First-principles data

PtPd2Se6 in C2/m / r2SCAN+rVV10 / energy of formation: -0.36 eV per atom
CoAu₂AgIn in P3m1, no. 156 / MACE-MPA-0 (machine-learned potential) / elastic constant C44: 25.89 GPa / Poisson's ratio (Hill average): 0.400 / longitudinal speed of sound in a polycrystal: 3.151 km/s / transverse speed of sound in a polycrystal: 1.288 km/s / elastic Debye temperature: 162.3 K
HfAgZn₂ in Fm3̄m, no. 225, lattice parameters set to LaAgZn₂ values / PBEsol+SOC / elastic constant C44: 20.07 GPa / Poisson's ratio (Hill average): 0.330 / longitudinal speed of sound in a polycrystal: 2.393 km/s / transverse speed of sound in a polycrystal: 1.205 km/s / elastic Debye temperature: 148.6 K
In₂B₂As₃Sb in Fmm2, no. 42, at a pressure of 0.5 GPa / DFT-LDA / density of states within about 0.2 eV of the Fermi level: 0.056 states/eV per atom
cubic Mn₃Ga in Fm3̄m, no. 225, +2% (111) biaxial strain / DFT (PBEsol) / volume: 12.0 Å³ per atom
Ba₃SrO₄ in Cmmm, no. 65 / hybrid DFT (HSE06) (remark: doubtful) / mean electron mass: 0.51 electron masses
ZrTiPd₂ in P4/mmm, no. 123 / DFT (r2SCAN) / energy of formation: -0.58 eV per atom
SrBiFeNbO₆ in R3, no. 146, -1.5% (0001) biaxial strain / DFT (PBEsol) / largest spin moment on one atom: 3.479 μB / energy relative to the unstrained cell: 4.110 meV/atom / mean in-plane stress, positive in tension: -3.505 GPa
Al₅PtNi₂ in I4/mmm, no. 139 / rev-vdW-DF2 / volume: 13.5 Å³ per atom
Ge₂Te₅ in C2/m, no. 12 / hybrid DFT (HSE06) / shortest distance from Te to its first shell of neighbours: 2.639 Å / longest distance from Te to its first shell of neighbours: 3.301 Å
skippenite (Bi₂Se₂Te), +1.2% [0001] uniaxial strain / r2SCAN+D3(BJ) / hole mass (harmonic mean over directions): 0.364 m_e / median energy of the optical transitions: 2.526 eV / energy relative to the unstrained cell: 0.333 meV/atom / uniaxial stress, positive in tension: 0.320 GPa
YZn₄In in Cmmm, no. 65 / PET-OMat-S (machine-learned potential) (remark: without LO-TO splitting) / top optical phonon: 230 cm⁻¹
TaSi4C5 in P3m1 / DFT (PBEsol) / energy of formation: -0.10 eV per atom
PbGe₃Se₆ in Pm, no. 6 / r2SCAN+rVV10 / lattice constant a: 6.483 Å / lattice constant b: 3.731 Å / lattice constant c: 10.28 Å / density: 6.132 g/cm³ / mean distance to the nearest neighbour: 2.580 Å / β of the conventional cell: 101.7 °
V₂CoIrSi₂ in P4̄m2, no. 115, -1% [110] uniaxial strain / DFT (r2SCAN) / computed smallest direct gap: 0.672 eV
Ti2Mn2Co2GaAl in P-4m2 / DFT (PBEsol) / energy of formation: -0.43 eV per atom
Sc2RuPd in Fm-3m / optB86b-vdW / bulk modulus: 140 GPa
LiNbIrTl in F4̄3m, no. 216 / DFT (PBEsol) / lowest optical phonon at the zone centre (negative if imaginary): 148.3 cm⁻¹
C₂H₇N₃O₂ in P1̄, no. 2 / r2SCAN+D4 / volume: 7.7 Å³ per atom [expt.: volume 7.98 Å³/atom (293 K, diffraction)]
Ta₂MnRu in P4/mmm, no. 123 / PET-OMat-S (machine-learned potential) / elastic constant C44: 77.33 GPa / Poisson's ratio (Hill average): 0.358 / longitudinal speed of sound in a polycrystal: 4.927 km/s / transverse speed of sound in a polycrystal: 2.316 km/s / elastic Debye temperature: 313.7 K
Rb2NbBr2I4 in C2/m / DFT-LDA / density of states within about 0.2 eV of the Fermi level: 1.079 states/eV per atom
Pb2MnWO6 in C2/m, spins 120° spiral / DFT-LDA / largest spin moment on one atom: 4.054 μB / energy relative to the parallel start: -21.36 meV per Mn atom
Au₂CuSn in P4/mmm, no. 123 / DFT (r2SCAN) / density: 13.71 g/cm³ / mean distance to the nearest neighbour: 2.900 Å / lattice constant a: 4.150 Å / lattice constant c: 4.051 Å / mean distance from the Au site to its 12 nearest neighbours: 2.911 Å
FePbSi in Ima2, no. 46 / DFT (PBEsol) (remark: not the ground state) / density: 9.878 g/cm³ / mean distance to the nearest neighbour: 2.548 Å / lattice constant a: 5.119 Å / lattice constant b: 6.250 Å / lattice constant c: 6.119 Å / mean distance from the Si site to its 15 nearest neighbours: 3.027 Å
NiN₄H₆O₄ in C2/m, no. 12 / vdW-DF-cx / mean electron mass: 3.03 electron masses
C8H8O2Te2 in P-1 / rVV10 / density of states within about 0.4 eV of the Fermi level: 0.100 states/eV per atom
Y₂C₃N₆ in C2/m, no. 12, -2.4% (001) biaxial strain / DD-r2SCANH / computed band gap: 4.12 eV
Sr₂Hg₂InGa₅ in C2, no. 5 / BLYP / density of states within about 0.2 eV of the Fermi level: 0.358 states/eV per atom
SnCd6S3Se4 in R3m / DFT (r2SCAN) / volume: 22.4 Å³ per atom
HfOI₂ in R3m, no. 160 / rev-vdW-DF2 / elastic constant C33: 40.05 GPa / elastic constant C44: 8.16 GPa / Poisson's ratio (Hill average): 0.300
Ge₇Si₄C₃ in R3m, no. 160 / DFT (r2SCAN) / volume: 17.2 Å³ per atom
TaNbW₂ in Pmmm, no. 47 / DFT (r2SCAN) / lattice constant a: 3.229 Å / lattice constant b: 4.548 Å / lattice constant c: 4.581 Å / density: 15.84 g/cm³ / mean distance to the nearest neighbour: 2.789 Å / shortest distance from W to its first shell of neighbours: 2.789 Å